Calculated properties

With LDA, we obtain for CoCuIn3 [P3m1] a calculated band gap of 0.0 eV.
Calculations on HfNiSi [P4/nmm] with HISS yield a calculated band gap of 0.0 eV.
With RS-DDH, we obtain for MgCd2S3 [P-3m1] (+4.5% equibiaxial strain in (0001), other strain components zero) a calculated band gap of 1.8 eV.
Calculations on Ga2BiAsO8 [Cmmm] with PBEsol+D3(BJ) yield a calculated band gap of 0.0 eV.
Calculations on YSbO3 [R3m] (on the lattice of InSbO3) with M06-HF yield a calculated band gap of 10.7 eV.
Calculations on LT-zirconium molybdate (under biaxial strain of +1.6% in the (001) plane) with B1WC yield a calculated band gap of 4.6 eV.
With r²SCAN+SOC, we obtain for K3Sc3Se2STe3 [Cm] (-0.8% uniaxial strain along [100]) a calculated band gap of 0.9 eV.
With RS-DDH, we obtain for ordered Mg0.25Cd0.75Te [P3m1] (+1% uniaxial deformation along [1-100]) a calculated band gap of 1.9 eV.
With r²SCAN-L, we obtain for IrPt2 [Immm] a calculated band gap of 0.0 eV.
With r²SCAN+rVV10, we obtain for Ga3AlP2Sb2 [Cmm2] (+4.5% uniaxial deformation along [001]) a calculated band gap of 0.4 eV.
With HSE06, we obtain for Zr4Mo [C2/m] a calculated band gap of 0.0 eV.
With SCAN+rVV10, we obtain for Zn2Al [Cmmm] a calculated band gap of 0.0 eV.
Calculations on Lu2CS [P63/mmc] (on the lattice of Sc2CS) with HSE06 yield a calculated band gap of 0.0 eV.
With HISS, we obtain for Mn8N [Fm-3m] a calculated band gap of 0.0 eV.
With vdW-DF2, we obtain for Lu2In2S [R-3m] a calculated band gap of 0.0 eV.
Calculations on ZrCu2Ni2Ga [Imm2] (+1% equibiaxial strain in (001), other strain components zero) with r²SCAN yield a calculated band gap of 0.0 eV.
Calculations on PbCdSe2 [R3m] (on the lattice of HgCdSe2) with GGA-PBEsol yield a calculated band gap of 0.6 eV.
Calculations on Nb2W5 [R-3m] (+1% biaxial strain in the (0001) plane) with AM05 yield a calculated band gap of 0.0 eV.
In experiments on unstrained SiP (Cmc21), the band gap is 1.71 eV. With HSE06+D3(BJ), we obtain for silicon phosphide [R3m] (+2% uniaxial deformation along [1-100]) a calculated band gap of 0.6 eV.
With WC, we obtain for Ta3W3N4 [P4mm] a calculated band gap of 0.0 eV.
In experiments on Ni3V2O8 (Cmce), the band gap is 2.29 eV (Kagome staircase, single crystal, 300 K, optical absorption). Calculations on kagome-staircase nickel orthovanadate with HSE06 yield a calculated band gap of 3.7 eV.
Calculations on TiSi4C5 [I-4] (+1.2% biaxial strain in the (001) plane) with MS0 yield a calculated band gap of 2.3 eV.
With DD-r²SCANH, we obtain for Sr2CdSe2F2 [P-4m2] (in the Ba2CdSe2F2 lattice) a calculated band gap of 3.2 eV.
Experiment gives KYS2 (R-3m) a band gap of 4.01 eV (doped, band edge in photoluminescence excitation). With HSE06, we obtain for KYS2 [R-3m] (under biaxial strain of -1% in the (11-20) plane) a calculated band gap of 3.3 eV.
Measurements on unstrained ZnSnP2 (chalcopyrite, I-42d) find a band gap of 1.66 eV (at Γ). Calculations on chalcopyrite zinc tin phosphide (-1.5% uniaxial deformation along [110]) with HISS+SOC yield a calculated band gap of 2.0 eV.
Calculations on ZnHfN2 [R-3m] with LAK yield a calculated band gap of 1.8 eV.
With GLLB-SC, we obtain for Y2TeSeF2 [C2/m] (+1% biaxial strain in the (010) plane) a calculated band gap of 1.9 eV.
Calculations on Tl2CdSnTe3Se [Cm] with HISS+SOC yield a calculated band gap of 0.0 eV.
With r²SCAN, we obtain for SrCaSn2O6 [Pmc21] (in the SrCaPb2O6 lattice) a calculated band gap of 1.9 eV.
With HSE06, we obtain for HfSeH2 [R3m] a calculated band gap of 1.1 eV.
With r²SCAN, we obtain for SrCu2O3 [Cmmm] (under 5 GPa) a calculated band gap of 0.0 eV.
With HSE06, we obtain for NbMo2Se2Te4 [P3m1] (under biaxial strain of -4.5% in the (0001) plane) a calculated band gap of 0.0 eV.